According to rVV10, rock-salt BaSe in Fm-3m has a lattice parameter a of 6.659 Å. Experimentally, it has a = 6.59 Å (rock salt). At the r2SCAN+D4 level, Ruddlesden-Popper Ba$_2$ZrS$_4$ shows a lattice parameter a of 4.968 Å and a unit cell dimension c of 15.779 Å. In the lab, it shows a = 4.854, c = 15.911 Å (single crystal, 100 K, single-crystal X-ray diffraction).